{"formula": "Hf2ScLaO7", "sg": "#71", "case": "C2 atomic arrangement with 67% mixed pairs", "xc": "revPBE", "remark": "doubtful: the cells may differ in a second way, such as a distortion that only some of them made, so their differences needn't come from the stated change", "volume per atom [Å^3/atom]": 13}
{"formula": "K2S3", "sg": "#36", "case": "biaxial ε_∥ = -1.5%, (001) plane", "xc": "DFT (PBEsol)", "a-axis lattice constant [Å]": 7.056, "unit-cell edge length b [Å]": 9.852, "c [Å]": 7.381, "ρ_calc [g/cm³]": 2.257, "nearest-neighbor distance averaged over all atoms [Å]": 2.501, "shortest bond length from K to its first coordination sphere [Å]": 3.044, "experiment": "K2S3 (Cmc21): a = 7.309, b = 9.914, c = 7.473 Å (diffraction, on the paper's own axes); unstrained K2S3 (Cmc21): density = 2.14 g/cm³"}
{"formula": "ZnSiN2", "sg": "P-6m2", "xc": "PET-OMAD-S (machine-learned potential)", "remark": "doubtful: it includes the strain energy of another functional's geometry", "formation energy per atom [eV per atom]": 0.4}
{"formula": "La2Rb2Sb2O", "sg": "#44", "case": "keeping the K2La2Sb2O lattice", "xc": "DFT (PBE)", "nearest-neighbor distance averaged over all atoms [Å]": 2.831, "d_avg (Rb site to first-shell neighbours) [Å]": 3.542}
{"formula": "HfGeSi4N8", "sg": "Pm", "xc": "SevenNet-l3i5+D3(BJ) (machine-learned potential)", "bulk elastic modulus [GPa]": 184}
{"formula": "ordered TaSi0.75Ge0.25", "sg": "#65", "xc": "PET-OMAD-S (machine-learned potential)", "volume per atom [Å^3/atom]": 16}
{"formula": "Ir", "xc": "AM05", "C44 [GPa]": 292.8, "experiment": "C44 = 263 GPa (fcc)"}
{"formula": "InS", "case": "free-standing 2D crystal", "xc": "TPSS", "ionization energy [eV]": 6.5}
{"formula": "zinc blende CuBr", "case": "+2% (111) biaxial strain, out-of-plane dimension fixed", "xc": "DFT (PBE)", "effective mass of electrons [mₑ]": 0.12, "experiment": "unstrained CuBr (F-43m): electron mass = 0.21 m_e (quoted handbook value)"}
{"formula": "SiO2", "sg": "Pna21", "xc": "GW (G0W0@PBE)", "theoretical lowest direct bandgap [eV]": 8.848, "experiment": "SiO2 (P42/mnm): optical gap = 8.75 eV (single crystal, 290 K, optical absorption threshold)"}
{"formula": "Be2Li2CTe", "sg": "#99", "xc": "PW91", "theoretical energy gap [eV]": 0.0}
{"formula": "h-BN", "case": "+2% [11-20] uniaxial strain", "xc": "GFN1-xTB (tight binding)", "effective mass of electrons [mₑ]": 0.72}
{"formula": "Mn2Pd3Ag3", "sg": "I4mm", "case": "+0.75% uniaxial strain along [001]", "xc": "DFT (PBE)", "magnetic moment [μB/atom]": 1.1}
{"formula": "AlGaIn4Sb6", "sg": "#156", "xc": "DFT (PBEsol)", "remark": "without LO-TO splitting", "highest optical phonon frequency at Γ [cm-1]": 304}
{"formula": "V2CsP2", "sg": "#139", "case": "keeping the CsMn2P2 lattice", "xc": "DFT (PBE)", "nearest-neighbor distance averaged over all atoms [Å]": 2.597, "average distance from the V site to its 4 nearest neighbors [Å]": 2.356}
{"formula": "NbCrO4", "sg": "#63", "xc": "DFT (PBE)", "volume per atom [Å^3/atom]": 13}